Computed values

[r²SCAN] titanium palladium silicide TiPdSi in P6̄2m, #189: modulus of elasticity in shear = 85 GPa, tensile modulus = 219 GPa
[r²SCAN] lanthanum gold oxide LaAuO₃ in C2/m, #12: mean atomic volume = 15.3 A^3/atom [measured: LaAuO3 (Pbcm): volume = 15.02 Å³/atom (diffraction)]